Within PBEsol, a neutral vanadium monovacancy (v(V)) in VPO5 (C2/m) (28-atom simulation cell) (remark: doubtful: the result may have an error that comes from the set-up or the analysis) is found to have a mean outward displacement of first-shell atoms from the defect site of -1.020 Å. ZnSiN2 (R3m) was studied in vdW-DF, where its calculated widest gap in the density of states around E_F equals 0.950 eV and its calculated gap between the highest occupied and lowest unoccupied levels equals 0.950 eV. The (1 1 1) facet of antifluorite Mg2Sn (Fm-3m) (3.9 Å thick layer) was studied in r2SCAN, where its calculated electronic band gap equals 0.70 eV. As measured, bulk Mg2Sn (antifluorite, Fm-3m) has a band gap of 0.21 eV (298 K). Within HSE06@PBE, Na3Li3Cl4Br2 (C2/m) is found to have a calculated electronic band gap of 6.11 eV. Within LDA, As substituting for Se (site 3 of 3) in MoWSSe3 (P3m1) (1 in 12) (remark: doubtful: it includes the strain energy of another functional's geometry) is found to have a substitution energy E_sub of 1.47 eV. Bi substituting for Mg in cubic perovskite KMgF3 (Pm-3m) (1 in 7) was studied in PBE, where its cell length a equals 4.167 Å, its average distance from the dopant site to its 6 nearest neighbors equals 2.374 Å and its relative variation of the volume per atom equals 8.767 %. The (11-20) surface of MgZn3S4 (P3m1) (5.7 Å film) was studied in HSE06@PBE, where its calculated minimum direct band gap equals 4.047 eV. When Zn0.75Mg0.25S (alloy, P63mc) is measured, the band gap is 3.95 eV (film, 300 K, optical transmission). Within PET-OMAD-S (machine-learned potential), the (0 0 1) facet of lautite (CuAsS) (10.9 Å thick layer) is found to have a surface energy per unit area of 1.03 J/m^2. The (10-10) facet of NiAs-type ZrTe (6.4 Å thick layer) was studied in PBEsol, where its surface energy per unit area equals 0.71 J/m^2. A 2D sheet of 2H-MoTe2 (P6_3/mmc) (thickness 1 layer) was studied in rev-vdW-DF2, where its electron affinity equals 3.98 eV. In experiments on MoTe2 (P63/mmc), the electron affinity is 4.14 eV (film, 5.6 nm, UPS valence edge combined with the Tauc gap). Within SevenNet-l3i5 (machine-learned potential), the (1 0 0) facet of BaCuTeF (P4/nmm) (8.6 Å thick layer) is found to have a surface energy per unit area of 0.24 J/m^2. Within PBEsol, the (0 1 0) facet of ordered Hf0.5Ti0.5Si (Pmc2_1) (5.1 Å thick layer) is found to have a work function φ of 4.18 eV. Within PBE, RuPd (P4/mmm) is found to have an average volume per atom of 14.4 Å³ per atom. Within WC, a 2D sheet of GaSe is found to have a calculated electronic band gap of 1.80 eV. ordered Hf0.75Zr0.25S2 (P-3m1) was studied in HSE06, where its calculated widest gap in the density of states around E_F equals 1.657 eV and its calculated gap between the highest occupied and lowest unoccupied levels equals 1.657 eV. GeSb2Se4 (R3m) was studied in r2SCAN, where its calculated electronic band gap equals 0.40 eV. The (1 0 1) facet of CuO (P4_2/mmc) (12.6 Å thick layer) was studied in r2SCAN, where its surface energy per unit area equals 0.82 J/m^2. Within PBEsol, a neutral Cu monovacancy (VCu) in Zr2CuSe4 (I4_1/amd) (28-atom simulation cell) is found to have a density of states within about 0.4 eV of the Fermi energy of 0.340 states/eV per atom. Within PBEsol, ScInO3 (R3c) is found to have a formation enthalpy of -2.59 eV/atom. A 2D sheet of Cr4S3OBr4 was studied in PBEsol, where its net spin moment equals 1.00 Bohr magnetons per atom. Within SevenNet-0 (machine-learned potential), ordered Sr0.5Ca0.5MgO4 (P-1) is found to have a bulk modulus of 78 GPa. Within MACE-MPA-0 (machine-learned potential), In substituting for Sn (12-fold site) in La3Co4Sn13 (Pm-3n) (1 in 26) is found to have a substitution energy E_sub of 0.05 eV. Within PBE, Mg3Al2S6 (Pnnm) is found to have a CBM effective mass of 0.26 m0. Within PBE0@PBE, a neutral Ge monovacancy (VGe) (site 1 of 2) in ordered Hf0.5Zr0.5GeO4 (I-4) (24-atom simulation cell) is found to have a calculated widest gap in the density of states around E_F of 3.396 eV, a calculated gap between the highest occupied and lowest unoccupied levels of 2.657 eV, a total magnetization of the cell of 4 μB and a largest single-site spin moment (m_max) of 0.427 μB.